First-principles data

Task: estimate the PET-MAD-S 1.6 (machine-learned potential) result for Cs2Pb2Cl3Br3 (space group P-4m2) (remark: without LO-TO splitting).
Answer: highest optical phonon frequency at Γ 217 1/cm

Task: estimate the PET-OMat-S (machine-learned potential) result for antifluorite dimagnesium plumbide (biaxial ε_∥ = +1.5%, (001) plane) (remark: without LO-TO splitting).
Answer: highest optical phonon frequency at Γ 197 1/cm

Task: estimate the PBEsol result for antiperovskite Ca3PbO (space group Pm-3m) (remark: without LO-TO splitting).
Answer: highest optical phonon frequency at Γ 287 1/cm

Q: What does PBE give for TaP (space group P-6m2) (on the lattice of MoP) (remark: without LO-TO splitting)?
A: The highest optical phonon frequency at Γ is 409 1/cm.
In experiments on unstrained TaP (I41md), the highest zone-centre phonon is 411 cm⁻¹ (single crystal, Raman at room temperature).

Q: What does PET-OMat-S (machine-learned potential) give for CoGe2TeO6 (space group Fm-3m) (remark: without LO-TO splitting)?
A: The highest optical phonon frequency at Γ is 744 1/cm.

Q: What does PBE+D3(BJ) give for rhombohedral antimony(III) iodide (space group R-3) (+1% (0001) biaxial strain, out-of-plane dimension fixed) (remark: without LO-TO splitting)?
A: The highest optical phonon frequency at Γ is 162 1/cm.
Measurements on unstrained SbI3 (R-3) find a highest zone-centre phonon of 177 cm⁻¹ (powder, Au mode, dispersed in Nujol, infrared absorption).

Task: estimate the MACE-MPA-0 (machine-learned potential) result for TiSn3S6Se2 (space group Cm) (remark: without LO-TO splitting).
Answer: highest optical phonon frequency at Γ 303 1/cm

Q: What does PBE give for ZnAg2Sn (space group Fm-3m) (remark: without LO-TO splitting)?
A: The highest optical phonon frequency at Γ is 112 1/cm.

Q: What does PBEsol give for SbMoN (space group P4/nmm) (remark: without LO-TO splitting)?
A: The highest optical phonon frequency at Γ is 589 1/cm.

Task: estimate the PET-OMat-S (machine-learned potential) result for γ-titanium monoaluminide (remark: without LO-TO splitting).
Answer: highest optical phonon frequency at Γ 290 1/cm

Q: What does MACE-MPA-0 (machine-learned potential) give for PdCd2Zn (space group Pmm2) (remark: without LO-TO splitting)?
A: The highest optical phonon frequency at Γ is 157 1/cm.

Q: What does PBE+D3(BJ) give for BiSbSe2Te (space group R3m) (biaxial ε_∥ = +1.2%, (0001) plane) (remark: without LO-TO splitting)?
A: The highest optical phonon frequency at Γ is 176 1/cm.
Experiment gives unstrained BiSbSe2Te (R3m) a highest zone-centre phonon of 186.6 cm⁻¹ (5 K, polarised Raman scattering).

Q: What does PET-OMat-S+D3(BJ) (machine-learned potential) give for InGa2Sb3 (space group C222) (remark: without LO-TO splitting)?
A: The highest optical phonon frequency at Γ is 211 1/cm.

Task: estimate the bond-order (force field) result for Cd4Se3Te (space group P3m1) (uniaxial strain ∥ [0001]: -3%) (remark: without LO-TO splitting).
Answer: highest optical phonon frequency at Γ 224 1/cm

Q: What does PBEsol give for Ba2ZrSnO6 (space group P4/mmm) (biaxial ε_∥ = +2.4%, (110) plane) (remark: without LO-TO splitting)?
A: The highest optical phonon frequency at Γ is 744 1/cm.

Q: What does r²SCAN give for InGaAs2 (space group P3m1) (biaxial ε_∥ = -0.8%, (0001) plane) (remark: without LO-TO splitting)?
A: The highest optical phonon frequency at Γ is 262 1/cm.

Task: estimate the PBE result for SiGe (space group P3m1) (biaxial ε_∥ = -0.8%, (0001) plane) (remark: without LO-TO splitting).
Answer: highest optical phonon frequency at Γ 476 1/cm
Experimentally, Si0.5Ge0.5 (diamond-type random alloy, Fd-3m) has a highest zone-centre phonon of 490 cm⁻¹ (film, 300 K, Raman scattering).

Q: What does MACE-MPA-0 (machine-learned potential) give for Na4OsN2S (space group P4/mmm) (remark: without LO-TO splitting)?
A: The highest optical phonon frequency at Γ is 450 1/cm.

Task: estimate the PBE result for strontium magnesium tungstate (Sr2MgWO6) (space group I4/m) (-3.6% (001) biaxial strain, out-of-plane dimension fixed) (remark: without LO-TO splitting).
Answer: highest optical phonon frequency at Γ 871 1/cm
As measured, unstrained Sr2MgWO6 (I4/m) has a highest zone-centre phonon of 857 cm⁻¹ (powder, Raman).

Task: estimate the PET-OMat-S+D3(BJ) (machine-learned potential) result for GaSbSe3 (space group Pnma) (remark: without LO-TO splitting).
Answer: highest optical phonon frequency at Γ 302 1/cm

Task: estimate the PET-MAD-S 1.6 (machine-learned potential) result for NaCuAs (space group P63/mmc) (remark: without LO-TO splitting).
Answer: highest optical phonon frequency at Γ 270 1/cm

Task: estimate the LAK result for NaCl-type barium monoselenide (remark: without LO-TO splitting).
Answer: highest optical phonon frequency at Γ 106 1/cm
As measured, it has a highest zone-centre phonon of 100 cm⁻¹ (infrared reflection TO mode).

Task: estimate the PBEsol result for niobium(IV) carbide (NbC) (space group P6_3/mmc) (at the lattice parameters of NbN) (remark: without LO-TO splitting).
Answer: highest optical phonon frequency at Γ 637 1/cm

Q: What does PBEsol give for a 2D slab of W2TeSe3 (remark: without LO-TO splitting)?
A: The highest optical phonon frequency at Γ is 295 1/cm.

Q: What does rigid-ion Morse (force field) give for strontium zincate (SrZnO2) (space group P4/mmm) (remark: without LO-TO splitting)?
A: The highest optical phonon frequency at Γ is 583 1/cm.

Q: What does PBE give for Pb2HfTiO6 (space group P4/mmm) (remark: without LO-TO splitting)?
A: The highest optical phonon frequency at Γ is 717 1/cm.

Q: What does PBEsol give for Al2NP (space group P3m1) (+1% biaxial strain in the (0001) plane) (remark: without LO-TO splitting)?
A: The highest optical phonon frequency at Γ is 642 1/cm.

Q: What does PBEsol give for cuprite dicopper oxide (remark: without LO-TO splitting)?
A: The highest optical phonon frequency at Γ is 654 1/cm.
Measurements on Cu2O (Pn-3m) find a highest zone-centre phonon of 79 meV (Γ4- (Γ15-) mode).

Task: estimate the PET-OMat-S+D3(BJ) (machine-learned potential) result for InGa3Se3S (space group P3m1) (remark: without LO-TO splitting).
Answer: highest optical phonon frequency at Γ 310 1/cm

Task: estimate the LDA result for HfZrS4 (space group P-3m1) (+4.5% (0001) biaxial strain, out-of-plane dimension fixed) (remark: without LO-TO splitting).
Answer: highest optical phonon frequency at Γ 314 1/cm

Task: estimate the GFN1-xTB (tight binding) result for Si2GeSn (space group P3m1) (at a pressure of 4 GPa) (remark: without LO-TO splitting).
Answer: highest optical phonon frequency at Γ 469 1/cm

Task: estimate the SevenNet-l3i5 (machine-learned potential) result for Cu2AgSn (space group Fm-3m) (remark: without LO-TO splitting).
Answer: highest optical phonon frequency at Γ 143 1/cm